Computed values

TaZrSi2 in R-3m, No. 166 / MACE-MPA-0 (machine-learned potential) (remark: without LO-TO splitting) / ω_max(Γ): 347 1/cm
EuSr2Al2As4 in C2/c, No. 15 / PBE+U / mean atomic volume: 27.3 Å3/atom
ordered WS1.5Se0.5, 2D form, in-plane uniaxial ε = +1%, ⊥ shortest lattice translation / r2SCAN meta-GGA (remark: doubtful) / electron affinity (EA): 3.58 eV
strontium magnesium tetrafluoride (SrMgF4) in P4/mmm, No. 123 / HSE06@PBE / calculated energy band gap: 7.82 eV
InGaPSb in Pmm2, No. 25, +1.2% (100) biaxial strain / GGA-PBE / longest Sb bond length in the first coordination shell: 2.814 Å / lattice strain perpendicular to the (100) planes: -0.667 %
GeScInSe4 in I-4m2, No. 119 / GGA-PBEsol / density: 5.553 g/cm³ / average nearest-neighbor distance: 2.694 Å / unit cell dimension a: 5.474 Å / length of lattice vector c: 10.94 Å / average distance from the Sc site to its 6 nearest neighbors: 2.720 Å
La4CuAlO8 in C2/m, No. 12, -1.2% (010) biaxial strain / GGA-PBEsol / strain energy: 2.881 meV/atom / mean in-plane stress (negative in compression): -2.720 GPa
ScY2AlO6 in P-6m2 / MACE-MPA-0+D3(BJ) (machine-learned potential) / Hill shear modulus: 67.76 GPa / polycrystalline Young's modulus (Hill): 177.7 GPa / elastic stiffness c11: 222.6 GPa / elastic stiffness c12: 118.8 GPa / elastic stiffness c13: 123.0 GPa / elastic stiffness c33: 239.5 GPa
Hf2Ta2TiSe10 in P3m1 / rev-vdW-DF2 / formation energy from the elements: -1.06 eV per atom
zinc-blende Si0.5Ge0.5 / revPBE (remark: doubtful: it includes the strain energy of another functional's geometry) / energy difference ΔE with respect to the Imm2 phase: 9.51 meV/atom
WMoTe4, sheet, +6% uniaxial strain along a shortest lattice vector / GGA-PBE / valence band maximum below the vacuum level: 4.87 eV
CdMg3S2Se2 in Cmm2, No. 35, -0.75% (001) biaxial strain / HSE06@PBE / calculated smallest direct gap: 3.123 eV
TaVSe5 in I4mm, No. 107 / GGA-PBEsol (remark: doubtful) / largest atomic spin magnetic moment: 0.126 Bohr magnetons
chromium(II) hydride (CrH2) in Fm-3m, No. 225 / GGA-PBE (remark: not the ground state) / mean atomic volume: 5.8 Å3/atom
NiFe in P-6m2, No. 187, uniaxial ε_[1-100] = -2.4%, ε_⊥ = 0 / SevenNet-l3i5 (machine-learned potential) / strain energy: 4.595 meV/atom / stress along the uniaxial loading direction (positive for tension): -5.785 GPa
scheelite-type YVO4 in I41/a / GGA-PBEsol / static dielectric constant κ: 16.4 [measured: YVO4 (I41/amd): static permittivity = 11.03 (polycrystal, microwave TE01δ resonator)]